DFT results

With DFT (PBE), we obtain for GeSiN2O(100) [#4] (9.7 Å thick film) a calculated E_gap of 2.78 eV.

With PBEsol+D3(BJ)-ATM, we obtain for the (110) face of aluminum arsenide (AlAs) (4.1 Å thick film) a calculated E_gap of 1.77 eV. When bulk AlAs (F-43m) is measured, the band gap is 2.17 eV (300 K).

Calculations on ilmenite-type magnesium metasilicate with GLLB-SC yield a calculated E_gap of 10.23 eV. Experimentally, MgSiO3 (enstatite, Pbca) has a band gap of 8.8 eV (300 K, normal-incidence specular reflectance).

Calculations on intermetallic Ni2Al5(110) [#12] (10.6 Å thick film) with DFT (PBEsol) yield a calculated E_gap of 0.00 eV.

With DFT (PBEsol), we obtain for the (11-20) face of indium gallium nitride In3GaN4 [#160] (5.2 Å thick film) a calculated E_gap of 0.52 eV.

Calculations on the (100) face of zirconium germanate (ZrGeO4) [#119] (3.8 Å thick film) with DFT (PBEsol) yield a calculated E_gap of 3.27 eV.

Calculations on CaC2-type barium peroxide(001) (10.1 Å thick film) with r2SCAN meta-GGA yield a calculated E_gap of 2.89 eV.

With HSE06@PBE, we obtain for a sheet of Bi2Sb2Se5S a calculated E_gap of 1.06 eV.

With DFT-LDA, we obtain for the calcium cadmium fluoride Ca3CdF8 [#221] a calculated E_gap of 5.10 eV.

Calculations on Au4As5P [#8] with HSE06 hybrid DFT yield a calculated E_gap of 0.37 eV.

With DFT (PBE), we obtain for the (311) face of metallic rhodium (Rh) (6.8 Å thick film) a calculated E_gap of 0.00 eV. Measurements on bulk Rh (Fm-3m) find a band gap of 0 eV (a metal, no gap).

With BLYP, we obtain for the (001) face of cadmium(II) oxide (CdO) [#225] (9.4 Å thick film) a calculated E_gap of 0.00 eV. Measurements on bulk CdO (Fm-3m) find an optical gap of 2.5 eV (direct).